Calculated properties

Crystal	Symmetry	Case	Functional	Mean atomic volume [Å³ per atom]	lab value
tetragonal Co5Al4	I4/mmm	-	r²SCAN	12.3	-
NiCu4Ag2In2	C2/m	-	PBEsol	14.4	-
tetragonal FeCo2Ga	P4/mmm	-	r²SCAN	11.5	FeCo2Ga (Fm-3m): volume 11.80 Å³/atom (diffraction)
orthorhombic Hf3NbN4	Fmmm	-	r²SCAN	11.3	-
cubic MoCl3	Pm-3m	-	PBEsol	26.3	MoCl3 (C2/c): volume 22.32 Å³/atom (diffraction)
tetragonal Cu2ZnGeTe4	I-42m	+0.5% biaxial strain in the (110) plane	vdW-DF-cx	27.5	-
monoclinic AgAuCaO2	C2/c	-	PBEsol	16.6	-
orthorhombic BaPd2Al5	Immm	-	r²SCAN	19.8	-
trigonal In3Ga4BAs8	P3m1	-	r²SCAN	23.8	-
In5N3As2	C2	-	HSE06	19.7	-
monoclinic K4CdZnSn2	Cm	-	PBEsol	35.5	-
tetragonal GeS2	I-42d	-1% biaxial strain in the (100) plane	HSE06	24.3	unstrained GeS2 (I-42d): volume 22.88 Å³/atom (diffraction)
Y2CoNi4Ge3	P-4m2	-	r²SCAN	15.5	-
2H delafossite CuAlO2	-	-	HSE06	10.0	volume 9.99 Å³/atom (diffraction)
orthorhombic KAsSn2O6	Amm2	at 6 GPa	PBEsol	12.9	-
Si7C5Ge2	R3m	at 1 GPa	GFN1-xTB (tight binding)	14.6	-